First-principles data

Compound  Symmetry  Case  Method  Remark  Result  expt.
LaLiCdAs2  P3m1  +0.75% biaxial strain in the (0001) plane  SCAN  doubtful  electron effective mass 0.57 m_e  -
NiAs-type scandium monotelluride  -  -  r2SCAN  doubtful  mean Fermi velocity 2.979 10⁵ m/s  -
lacunar spinel Ti4GaS8  -  -  PBEsol  -  bulk modulus 70 GPa  -
MnCo3Ga2  No. 164  at a pressure of 1.5 GPa  PBEsol  -  magnetic moment 0.7 μB/atom  -
Ga3Al5PAs7  No. 6  -  HSE06  -  onset of strong absorption (10 per μm) 3.113 eV; reflectance at 589 nm 27.89 %; refractive index at 589 nm 3.238; extinction coefficient at 589 nm 0.015; refractive index at 193 nm 1.934; extinction coefficient at 193 nm 2.982  -
SnMoSSe3  No. 6  -  r²SCAN+rVV10  -  density of states within about 0.2 eV of the Fermi level 0.329 states/eV per atom  -
CoSn  No. 12  -  PBEsol  -  density of states within about 0.2 eV of the Fermi level 0.765 states/eV per atom  -
IrPd7  No. 225  -  r2SCAN  -  density of states within about 0.2 eV of the Fermi level 1.639 states/eV per atom; shear modulus (Hill average) 61.68 GPa; Young's modulus (Hill average) 168.5 GPa; elastic constant C11 254.3 GPa; elastic constant C12 186.5 GPa; elastic constant C44 91.98 GPa  -
Fe3Ir8  No. 12  [001], [010] shear strain component = +3.38%  PBEsol  -  density of states within about 0.4 eV of the Fermi level 1.055 states/eV per atom; spin polarisation near the Fermi level 0.98 %; largest spin moment on one atom 2.356 μB; energy relative to the unstrained cell 10.37 meV/atom; shear stress 7.458 GPa  -
NaHg2AlS4  I-42m  -  HSE06  -  formation energy -0.8 eV/atom  -
TaRu2  No. 181  at a pressure of 2 GPa  r2SCAN  -  change in volume -0.732 %  -
Mg2Co2Sn  No. 127  -  SevenNet-l3i5 (machine-learned potential)  without LO-TO splitting  highest zone-center phonon 255 cm-1  -
ZrTaGaC  P-6m2  -  PET-OMat-S (machine-learned potential)  -  transverse speed of sound in a polycrystal 3.151 km/s; elastic Debye temperature 415.6 K  -
Bi4S3Te3  R3m  -  MACE-MPA-0+D3(BJ) (machine-learned potential)  -  volume 30 Å³/atom  -
ScGaSi2  No. 164  -  SevenNet-l3i5 (machine-learned potential)  -  volume 18 Å³/atom  -
Ta2NbSbO10  No. 6  +1.5% (010) biaxial strain  PBEsol  -  calculated smallest direct gap 2.180 eV  -
Pt5GaAs  No. 123  -  OFR2  -  volume 16 Å³/atom  -
BaRhIrSn2  I-4m2  -  PBEsol  -  density of states within about 0.2 eV of the Fermi level 0.419 states/eV per atom; shear modulus (Hill average) 39.97 GPa; Young's modulus (Hill average) 102.3 GPa; elastic constant C11 136.2 GPa; elastic constant C12 61.70 GPa; elastic constant C13 56.20 GPa  -
Cs2SnGeI6  No. 160  -2% [11-20] uniaxial strain  PBEsol  -  mean transverse strain 0.703 %  -
HfTiGe2O8  No. 82  -0.8% (001) biaxial strain  PBEsol+DMFT  -  largest lasting moment of a d shell in the paramagnet 0.000 μB; largest instantaneous moment of a d shell 1.151 μB  -
MoNiAg2Al6  Amm2  -  r2SCAN  -  formation energy -0.1 eV/atom  -
Nb  Im-3m  +1.6% biaxial strain in the (110) plane  MACE-MPA-0 (machine-learned potential)  -  volume 18 Å³/atom  unstrained Nb (Im-3m): volume = 18.56 Å³/atom (diffraction)
PtRu2NiGe4  No. 6  -  SOGGA11  -  volume 15 Å³/atom  -
Sn4Se3Te  Cmmm  +2.4% biaxial strain in the (010) plane  vdW-DF-cx  -  calculated band gap 0.0 eV  -